Calculated properties

Compound	Space group	System	Theory	Remark	Calculated band gap [eV]	measured
MgMnSi	P4/nmm	(100) surface, 5.7 Å film	HSEsol	-	0.0	-
RbScS2	R3m	-	hybrid DFT (HSE06)	-	2.9	-
monoclinic SiGe(001) surface	C2/m	13.4 Å film, hydrogen-capped	HSE06@PBE	doubtful: the cell's symmetry or starting geometry may have kept it from a lower structure	1.6	Si0.5Ge0.5 (alloy, amorphous): optical gap 1.45 eV (film, hydrogenated a-Si,Ge:H, about 50 at.% Ge, glow discharge, Tauc plot)
Au8Ag3Al2	Cmmm	(010) surface, 14.9 Å film	HSE12	-	0.0	-
tetragonal Ca4Mg(110) surface	P-42_1c	5.0 Å film	hybrid DFT (HSE06)	-	0.0	-
Ga4Se3S	Pmc21	-	HISS+SOC	-	2.3	-
orthorhombic Sc2HfPd3Ge3(010) surface	Amm2	17.4 Å film	HSEsol	-	0.0	-
monoclinic Hf2Se3	C2/c	-	v2-sregTM	-	0.0	-
monoclinic NbSnS4	C2/m	-	r2SCAN+D3(BJ)	-	0.0	-
monoclinic Cs2HfCl4Br2	C2/m	-	OFR2	-	3.9	-
triclinic Ag4Ga4Se3S5	P1	-	hybrid DFT (HSE06)	-	2.0	-
CoNiMn2	P4/mmm	-	PBEsol+DMFT	-	0.0	-
tetragonal Nb2Rh2InSb(110) surface	I-42d	4.3 Å film	DFT-PBEsol	-	0.0	-
monoclinic Ba2BiSb3	C2/m	-	DFT-PBEsol	-	0.0	-
hexagonal CaZnOS (calcium zinc oxysulfide)	P6_3mc	-	DFT-PBEsol	-	2.8	band gap 3.7 eV (hexagonal)
tetragonal TaIr(110) surface	I4_1/amd	9.6 Å film	DFT (r2SCAN)	-	0.0	-
hexagonal La3PdSn3Ge2	P-62m	-	hybrid DFT (HSE06)	-	0.0	-
orthorhombic TlO4Cl	Pnma	-	hybrid DFT (HSE06)	-	6.3	-
SrTa2O6	C2/m	(010) surface, 7.7 Å film	HSEsol	-	5.2	bulk SrTa2O6 (orthorhombic, Pnma): band gap 4.4 eV
Ir2NiGe4	-	(001) film, about 11 Å thick (on the ordered crystal's own axes), with Ru for the outermost Ir	HISS	-	0.0	-
Ge6TeSe5	Cm	-	DFT-PBEsol	-	0.3	-
Co2Ni3Cu	P4/mmm	-	DFT-PBEsol	-	0.0	-
AlB2-type hafnium diboride(10-11) surface	P6/mmm	19.2 Å film	vdW-DF-cx	-	0.0	bulk HfB2 (P6/mmm): band gap 0 eV (a metal, no gap)
rhombohedral La2Sc(10-10) surface	R32	7.1 Å film	hybrid DFT (HSE06)	-	0.0	-
TiWCu	-	(100) thin film, about 8 Å thick (on the ordered crystal's own axes), with Ag for the outermost Cu	DFT (r2SCAN)	-	0.0	-
trigonal Ir2Rh(0001) surface	P-3m1	19.8 Å film	DFT (LDA)	-	0.0	-
rhombohedral Ca4Ag2Ga	R-3m	-	r2SCAN-L	-	0.0	-
alpha-Zr2N2S	-	-	DFT (LDA)	-	0.5	Zr2N2S (P63/mmc): optical gap 2.9 eV (film, nanostructure, 99 nm, ellipsometry)
monoclinic SrLa2SnO6(001) surface	P2_1/c	6.0 Å film	N12-SX	-	3.9	-
orthorhombic Ba3SrSn2O8	Amm2	-	r2SCAN-L	-	3.2	-
hexagonal TaVB4	P6/mmm	-	hybrid DFT (HSE06)	-	0.0	-
tetragonal Pt5Cu4(100) surface	I4/mmm	16.1 Å film	hybrid DFT (HSE06)	-	0.0	-